The $\mathrm{Cl_{O}}$ defect in aluminum vanadate in C2/m, monoclinic (Wyckoff 4i, at 0.14 0 0.01 in direct coordinates) was studied in r2SCAN with HSE06 band edges (remark: further charges may be stable), where its luminescence band width at room temperature for capture of a hole by the defect with charge 0 equals 0.51 eV.
The (001) surface of dithallium tritelluride in C2/c, monoclinic (top layer a half-occupied layer of Te, then Te and Tl) was studied in r2SCAN+rVV10, where its surface energy per unit area equals 0.33 J/m2.
Within DFT-r2SCAN, F migration by the interstitial mechanism in MoS2 in P63/mmc (bulk 2H, charge -1) (remark: r2SCAN's barrier changed by -0.11 eV from the smaller supercell to the larger, so it may not be converged in the cell's size) is found to have a migration energy in the (0 0 1) plane of 1.12 eV and an upper bound to the energy barrier for migration in three dimensions of 3.54 eV.
Li on Zn's site in CdZnTe2 in R3m was studied in r2SCAN+rVV10 with HSE06 band edges, where its (0/1-) thermodynamic transition level above the valence band edge equals 0.06 eV and its (0/1-) thermodynamic transition level below the conduction band edge equals 1.62 eV.
Within r2SCAN+rVV10 with HSE06 band edges, interstitial As in Ba3Al3As5 in R-3c (in the growth that favours it most) is found to have a defect formation energy ΔH$_D$,q (q = -1, E$_F$ = E$_V$) of 1.85 eV and a defect formation energy ΔH$_D$,q (q = -3, E$_F$ = E$_V$) of 5.49 eV.
LaCuO3 in R-3c was studied in DFT-r2SCAN, where its E$_{hull}$ equals 0.0 meV/atom, its atomization energy per atom equals 5.54 eV/atom and its theoretical density equals 7.24 g/cc.
Within r2SCAN+rVV10, the (10-2) surface of KHC2O4 in P21/c (ending in O over C) is found to have an out-of-plane displacement of outer oxygen atoms (positive away from the slab centre) of -0.81 Å.
The (10-11) surface of Mg$_2$Rh$_3$Sb$_2$ in R3m, rhombohedral (top layer a half-occupied layer of Mg, then Sb and, on the other side, top layer a half-occupied layer of Mg, then Rh, Sb, Rh, Mg and Rh) was studied in DFT-r2SCAN, where its mean surface excess energy per unit area equals 1.34 J/m2 and its average tensile surface stress (τ$_{11}$ + τ$_{22}$)/2 equals 1.4 N/m.
Within DFT-r2SCAN, the (101) surface of Ca$_2$Pt$_2$Cd in Immm, orthorhombic (top layer Cd, then Ca) is found to have a work function Φ of 3.52 eV.
The $\mathrm{Ti_{Cd}}$ defect in wurtzite cadmium selenide was studied in r2SCAN+rVV10 with HSE06 band edges, where its PL band width W(300 K) for electron capture by the +2 state equals 0.30 eV.
The (001) surface of KGdPdO$_3$ in C2/m, monoclinic (top layer K, then O) was studied in DFT-r2SCAN, where its on-site magnetic moment μ of the outermost Gd atoms equals 6.85 μ_B.
Within r2SCAN with HSE06 band edges, the $\mathrm{N_{Se}}$ defect in Cu$_2$MgSiSe$_3$S in Cm, monoclinic (Wyckoff position 4b at (0.12, 0.23, 0.74)) (remark: further charges may be stable) is found to have a zero-phonon energy for electron capture at a centre of charge 0 of 1.70 eV, a reorganization energy for electron capture by the q = 0 defect of 0.13 eV, an average phonon energy ⟨ħω⟩ for electron trapping at a defect of charge 0 of 48 meV, a classical barrier height E$_b$ for radiationless electron capture at defect charge 0 of 4.64 eV, a photoluminescence peak energy for radiative recombination of a conduction-band electron with the defect in charge state 0 of 1.57 eV and a PL band width W(300 K) for electron capture by the 0 state of 0.22 eV.
Within DFT-r2SCAN, bismuth vanadate in Pbcn, orthorhombic is found to have a volume per atom of 13.3 A^3/atom. Experimentally, it has a volume of 13.51 Å³/atom (diffraction).
Within DFT-r2SCAN, the (100) surface of skutterudite NiSb$_3$ (top layer a half-occupied layer of Sb, then Sb and Ni) is found to have a direction-averaged surface stress (tensile positive) of 0.9 N/m.
Within r2SCAN+rVV10 with HSE06 band edges, the $\mathrm{V_{N}}$ defect in C$_{17}$H$_{17}$NO$_4$Zn in C2, monoclinic is found to have a (1+/0) thermodynamic transition level above the valence band edge of 0.72 eV, a (1+/0) thermodynamic transition level below the conduction band edge of 4.43 eV, a (0/1-) thermodynamic transition level above the valence band edge of 3.63 eV and a (0/1-) thermodynamic transition level below the conduction band edge of 1.51 eV.
The (001) surface of calcium thiogallate in Fddd, orthorhombic (top layer a half-occupied layer of Ca, then S, Ga$_2$S$_2$, S, Ca and S, from the bulk band edges) was studied in DFT-HSE06, where its electron affinity χ equals 1.41 eV.